First-principles data

Within r2SCAN, NaCaNiH6 in F-43m is found to have a cell volume per atom of 9 Å3/atom. Within r2SCAN, cubic quadruple perovskite SrMn7O12 is found to have a total magnetic moment per atom of 1.4 μB per atom. Within r2SCAN, Co2ZrAl in Fm-3m is found to have a maximum on-site magnetic moment of 1.26 μB, a volume magnetization μ0M of 0.00 T, a magnitude of the spin polarisation P at the Fermi energy of 0.00 % and an E(lowest non-FM order) − E(FM) of -52 meV per magnetic atom. Measurements on it find a saturation moment per atom of 0.1975 μB. Cr1 O6 V3 in No. 1 was studied in r²SCAN+U (remark: the magnetic order is undecided), where its total magnetic moment per atom equals 0.0 μB per atom. cubic SrNbO3 was studied in r2SCAN, where its ρ equals 5.76 g/cm^3, its ΔE vs. competing phases equals 4 meV per atom, its energy of cohesion equals 6.44 eV/atom and its Fermi-level density of states equals 0.24 per eV per atom. Au3 Bi2 In1(010) in No. 63 was studied in r2SCAN, where its surface energy per unit area equals 0.6 J/m². Within r2SCAN, SrCa4O5 in R-3m is found to have a heat of formation of -3.2 eV/atom. sinoite (disilicon dinitride oxide) was studied in HSE06, where its calculated minimum direct band gap equals 6.68 eV. Ba4 Fe4 O11 in No. 1 was studied in r2SCAN, where its cell volume per atom equals 14 Å3/atom. Cd4 S1 Se1 Te2 in No. 121 was studied in r2SCAN, where its compression modulus equals 47 GPa. Within GW (G0W0 from HSE06), β-gallium(III) selenide is found to have a calculated E_gap of 2.6 eV. Measurements on it find a band gap of 1.96 eV (β, 300 K, indirect, electroabsorption). Within DFT (HSE06), strontium copper tellurate (Sr2CuTeO6) in No. 87 is found to have a HSE06 band gap before the G0W0 quasiparticle correction of 3.56 eV. Within r2SCAN, double perovskite Ba2MgTeO6 is found to have a ρ of 6.44 g/cm^3, a ΔE vs. competing phases of -77 meV per atom and an energy of cohesion of 5.03 eV/atom. Ba2 Ce1 N6 Ta2 in No. 139 was studied in r2SCAN, where its compression modulus equals 134 GPa. Cd3 Mn1 Te4 in No. 25 was studied in r2SCAN, where its heat of formation equals -0.6 eV/atom. Within r²SCAN+U, Cr1 Ge2 Li1 O6 in No. 15 (remark: the magnetic order is undecided) is found to have a total magnetic moment per atom of 0.3 μB per atom.